First-principles data

MnCo2PtNi4 (P4/mmm) by DFT (r2SCAN) => net magnetization 1.32 μ_B/atom
TmBi2O4Cl (P4/mmm) by DFT-PBEsol => net magnetization 0.25 μ_B/atom
Sr2NiO3F (P4/nmm) by r2SCAN+rVV10 => net magnetization 0.14 μ_B/atom
MnIrO4 (P2/m), +2% biaxial strain in the (100) plane, other dimensions held by DFT (LDA) => net magnetization 0.39 μ_B/atom
UAgGa (P63/mmc) by SCAN+rVV10 => net magnetization 1.07 μ_B/atom
CoPt2In3 (P-3m1) by PBEsol+SOC => net magnetization 0.19 μ_B/atom
VMnFeGa (F-43m) by DFT-PBEsol => net magnetization 0.23 μ_B/atom; vs expt.: VMnFeGa (alloy, disordered L2_1-type Heusler, Fe/Mn mixed 50:50, Fm-3m): saturation moment per atom = 0.23 μB (5 K, isothermal magnetization)
CrIr5As (P4/mmm), in the CrPt5As lattice by DFT-PBEsol => net magnetization 0.07 μ_B/atom
Fe3PtNi4 (Pmmm) by WC => net magnetization 1.36 μ_B/atom
stannite CFTS by DFT (LDA) (remark: not the ground state) => net magnetization 0.48 μ_B/atom
IrCoAl2 (P4/mmm), in the IrCoGa2 lattice by r2SCAN+SOC => net magnetization 0.11 μ_B/atom
Mg2CdCo2O5 (P1) by PBE+U => net magnetization 0.00 μ_B/atom
CrAg5 (Cmmm) by DFT (r2SCAN) => net magnetization 0.74 μ_B/atom
oxygen (P42/mnm), pressure: 8 GPa by HSE06+D3 => net magnetization 1.00 μ_B/atom
CoFe (R-3m) by DFT (LDA) => net magnetization 1.54 μ_B/atom; vs expt.: CoFe (Pm-3m): saturation moment per atom = 2.5 μB (0 K)
HfTaNb2Ni4Si8 (I4mm), opposite spins on successive (110) layers by hybrid DFT (HSE06) => net magnetization 0.00 μ_B/atom
FeAu (P4/mmm) by r2SCAN+rVV10 => net magnetization 1.54 μ_B/atom
CeYAg4In2 (P4/mmm) by DFT-PBEsol (remark: doubtful) => net magnetization 0.09 μ_B/atom
VTi2 (Fd-3m) by PBEsol+SOC => net magnetization 0.62 μ_B/atom
FePt2Rh (I-4m2) by v2-sregTM => net magnetization 0.94 μ_B/atom
NdIrSb (I41md) by PBEsol+SOC => net magnetization 1.03 μ_B/atom
LiSmS2 (P4/mmm) by hybrid DFT (HSE06) => net magnetization 1.25 μ_B/atom
Rb2AgHoF6 (P4/mmm) by DFT-PBEsol => net magnetization 0.38 μ_B/atom
KMoOsO6 (P-31c) by DFT (r2SCAN) (remark: doubtful) => net magnetization 0.33 μ_B/atom
MnIrCoAl (P4/nmm) by rVV10 => net magnetization 1.05 μ_B/atom
NiAgIr6 (P4/mmm) by r2SCAN+SOC => net magnetization 0.46 μ_B/atom
Ni3Au (P63/mmc) by DFT-PBEsol => net magnetization 0.38 μ_B/atom; vs expt.: Ni0.75Au0.25 (alloy, Fm-3m): saturation moment per atom = 0.32 μB (quenched solid solution, from saturation magnetisation extrapolated to 0 K)
Zr2Nb3CrN6 (P3m1), in the ferromagnetic phase by WC => net magnetization 0.16 μ_B/atom
Fe5PtCoNi3 (P4mm), -1.6% (001) biaxial strain by MGGAC => net magnetization 1.84 μ_B/atom
Fe6NiPtN2 (P4/mmm), P4/mmm site ordering, fraction of unlike pairs = 33% by BEEF-vdW => net magnetization 1.63 μ_B/atom
Pd5Ni (C2/m) by DFT-PBEsol => net magnetization 0.45 μ_B/atom
W2V2SSe7 (P3m1) by SOGGA => net magnetization 0.13 μ_B/atom